DFT results

compound; space group; case; functional; result; experiment
trigonal CaCd2Sb2; #164; pressure: 6 GPa; vdW-DF-cx; V/N 26 Å³/atom; CaCd2Sb2 (P-3m1) at ambient pressure: volume 28.44 Å³/atom (diffraction)
monoclinic BaN2; #15; -; r²SCAN+SOC; E_f -0.7 eV per atom; formation enthalpy -41 kcal/mol (298 K)